Calculated properties

Task: estimate the r2SCAN result for nickel on the copper site (site 2 of 3) in Y₆CoCu₅ (C2/m) (1 of 10 replaced).
Answer: length of lattice vector a 8.399 angstrom, lattice parameter b 14.57 angstrom, c-axis length 4.855 angstrom, mean dopant–neighbour distance over the 8 closest atoms 2.940 angstrom and volume change per atom -0.691 %

Task: estimate the r2SCAN result for Cd2HgSe3 (Imm2).
Answer: length of lattice vector a 4.353 angstrom, lattice parameter b 13.05 angstrom and c-axis length 6.142 angstrom

Task: estimate the r2SCAN result for sodium on the germanium site in chalcopyrite ZnGeAs₂ (x_Na = 12.5%).
Answer: length of lattice vector a 5.625 angstrom, c-axis length 11.55 angstrom, mean dopant–neighbour distance over the 4 closest atoms 2.886 angstrom and volume change per atom 1.256 %

Task: estimate the r2SCAN result for boron on the carbon site (next to 1 Si, 2 Ti and 1 W) in WTi₂SiC₄ (Pm) (1 of 16 replaced).
Answer: length of lattice vector a 5.743 angstrom, lattice parameter b 3.233 angstrom, c-axis length 10.71 angstrom, mean dopant–neighbour distance over the 4 closest atoms 2.086 angstrom and volume change per atom 0.677 %

Task: estimate the r2SCAN result for strontium on the barium site in BaCu₄O₄ (P4/nbm) (1 of 4 replaced).
Answer: length of lattice vector a 6.324 angstrom, c-axis length 6.477 angstrom, mean dopant–neighbour distance over the 8 closest atoms 2.636 angstrom and volume change per atom -2.833 %

Task: estimate the r2SCAN result for Y₂PdCu₃Ga₄ (C222).
Answer: length of lattice vector a 5.797 angstrom, lattice parameter b 5.814 angstrom and c-axis length 10.17 angstrom

Task: estimate the r2SCAN result for MgMoPt₆ (P4/mmm).
Answer: length of lattice vector a 3.932 angstrom and c-axis length 7.872 angstrom

Q: What does PBEsol give for ScCu₂Si₂ (P4/nmm)?
A: The length of lattice vector a is 3.749 angstrom, the c-axis length is 10.16 angstrom, the crystallographic density Dx is 5.309 g/cc, the mean nearest-neighbour (NN) spacing is 2.409 angstrom and the avg. distance from Sc to its 16 NNs is 3.019 angstrom.

Q: What does r2SCAN give for Zr₈CO₃ (C2/m)?
A: The length of lattice vector a is 10.48 angstrom, the lattice parameter b is 6.585 angstrom and the c-axis length is 7.737 angstrom.

Q: What does r2SCAN give for oxygen on the carbon site (site 3 of 3) in TaNb₅C₆ (R32) (1 of 12 replaced)?
A: The length of lattice vector a is 6.399 angstrom, the c-axis length is 13.31 angstrom, the mean dopant–neighbour distance over the 5 closest atoms is 2.202 angstrom and the volume change per atom is -0.273 %.

Task: estimate the r2SCAN result for Mg₁₅ReC₂₄ (Cm).
Answer: length of lattice vector a 10.51 angstrom, lattice parameter b 14.71 angstrom and c-axis length 8.308 angstrom

Q: What does r2SCAN give for aluminum on the zinc site (site 4 of 4) in ordered ZnS₀.₂₅Te₀.₇₅ (Cm) (x_Al = 25%)?
A: The length of lattice vector a is 13.61 angstrom, the lattice parameter b is 4.485 angstrom, the c-axis length is 7.201 angstrom, the mean dopant–neighbour distance over the 4 closest atoms is 2.589 angstrom and the volume change per atom is 3.181 %.

Task: estimate the r2SCAN result for RuB (P6̄m2).
Answer: length of lattice vector a 2.857 angstrom and c-axis length 2.845 angstrom
Experiment gives it a = 2.852, c = 2.855 Å (WC type).

Q: What does r²SCAN+D3(BJ) give for VSe₂ (P6₃/mmc)?
A: The length of lattice vector a is 3.364 angstrom, the c-axis length is 24.86 angstrom, the crystallographic density Dx is 5.696 g/cc, the mean nearest-neighbour (NN) spacing is 2.489 angstrom and the average layer-to-layer distance is 6.216 angstrom.

Q: What does r2SCAN give for Sc5CSe4 (I4/m)?
A: The length of lattice vector a is 8.463 angstrom and the c-axis length is 5.312 angstrom.

Task: estimate the r2SCAN result for Au₃Cu (R3̄m).
Answer: length of lattice vector a 2.878 angstrom, c-axis length 27.17 angstrom, crystallographic density Dx 16.73 g/cc, mean nearest-neighbour (NN) spacing 2.708 angstrom and minimum interatomic distance 2.652 angstrom

Task: estimate the rev-vdW-DF2 result for tantalum on the hafnium site in HfTe₂ (P3̄m1) (doped with 25% tantalum and biaxially strained by -2.4% in the (0001) plane).
Answer: length of lattice vector a 3.841 angstrom, c-axis length 6.737 angstrom, mean dopant–neighbour distance over the 6 closest atoms 2.826 angstrom and volume change per atom -0.655 %

Task: estimate the r2SCAN result for Re3SnS4Te4 (R3m).
Answer: length of lattice vector a 7.083 angstrom and c-axis length 20.71 angstrom

Q: What does r2SCAN give for Cd₂GeAs₄ (Pnma)?
A: The length of lattice vector a is 7.294 angstrom, the lattice parameter b is 7.478 angstrom and the c-axis length is 12.73 angstrom.
Experiment gives Cd2GeAs4 (Pnma) a = 7.182, b = 7.42, c = 12.671 Å (diffraction, on the paper's own axes).

Q: What does r²SCAN+D3(BJ) give for Nb₃S₂ (I4/mmm)?
A: The length of lattice vector a is 3.331 angstrom, the c-axis length is 15.18 angstrom, the crystallographic density Dx is 6.760 g/cc, the mean nearest-neighbour (NN) spacing is 2.550 angstrom and the avg. distance from S to its 5 NNs is 2.550 angstrom.

Task: estimate the r2SCAN result for GaB₂P₂Sb (P3m1).
Answer: length of lattice vector a 3.602 angstrom and c-axis length 8.898 angstrom

Task: estimate the r²SCAN+rVV10 result for Sn₂Ge₂STe₃ (Pm).
Answer: length of lattice vector a 4.686 angstrom, lattice parameter b 4.148 angstrom, c-axis length 11.68 angstrom, crystallographic density Dx 5.835 g/cc, mean nearest-neighbour (NN) spacing 2.672 angstrom and mean nearest-neighbour distance of S 2.367 angstrom

Q: What does r2SCAN give for Fr4Pd2SbAs (Amm2)?
A: The length of lattice vector a is 7.215 angstrom, the lattice parameter b is 11.79 angstrom, the c-axis length is 7.841 angstrom, the crystallographic density Dx is 6.481 g/cc, the mean nearest-neighbour (NN) spacing is 3.047 angstrom and the avg. distance from As to its 2 NNs is 2.377 angstrom.

Task: estimate the PBEsol result for palladium on the nickel site (site 3 of 3) in CrNi₇ (P6̄m2) (1 of 21 replaced).
Answer: length of lattice vector a 4.944 angstrom, c-axis length 4.023 angstrom, mean dopant–neighbour distance over the 12 closest atoms 2.516 angstrom and volume change per atom 1.962 %